According to SevenNet-l3i5 (machine-learned potential), orthorhombic PtRuO4 in Cmmm has an atomic volume of 11.2 A^3/atom.
According to TM, tetragonal PdPtHf4 in P4/mmm has an atomic volume of 18.9 A^3/atom.
At the PET-OMat-S (machine-learned potential) level, tetragonal ZrBaN2 in P4/nmm (at 12 GPa) shows an atomic volume of 16.9 A^3/atom.
At the r²SCAN+SOC level, Cr3Si-type RhNb3 (-1% uniaxial strain along [110]) shows an atomic volume of 17.0 A^3/atom. In experiments on unstrained RhNb3 (Pm-3n), the volume is 16.73 Å³/atom (diffraction).
According to DFT-HSE06, tetragonal Ti2AgAs3 in P-4m2 has an atomic volume of 17.1 A^3/atom.
According to DFT-r2SCAN, tetragonal Y2MgSiN4 in I-42m has an atomic volume of 14.3 A^3/atom.
At the r²SCAN+D3(BJ)-ATM level, rhombohedral ordered HgSe0.8Te0.2 in R3m (-2.4% uniaxial strain along [0001]) shows an atomic volume of 30.0 A^3/atom.
At the DFT-r2SCAN level, trigonal Cu3Ni2 in P-3m1 shows an atomic volume of 12.4 A^3/atom.
At the PET-OMat-S (machine-learned potential) level, hexagonal NiTaGe in P63mc shows an atomic volume of 14.6 A^3/atom.
According to DFT-HSE06, tetragonal ordered Cd0.25Hg0.5Zn0.25Te in P-4m2 (+2% biaxial strain in the (110) plane) has an atomic volume of 34.1 A^3/atom.
At the DFT-PBEsol level, monoclinic BiSb3O8 in C2 shows an atomic volume of 12.9 A^3/atom.
At the DFT-r2SCAN level, AlIn3N2PAs in Pm shows an atomic volume of 19.2 A^3/atom.
According to TPSS, tetragonal LiCsTe in P4/nmm has an atomic volume of 36.2 A^3/atom.
At the SG4 level, tetragonal Au2Ca5O8 in I4/mmm shows an atomic volume of 13.0 A^3/atom.
At the rMS-RPBEl level, Rb2Ag2TiSe4 in C222 shows an atomic volume of 31.2 A^3/atom.
According to DFT-r2SCAN, hexagonal AlTi4C2As in P-6m2 has an atomic volume of 13.6 A^3/atom.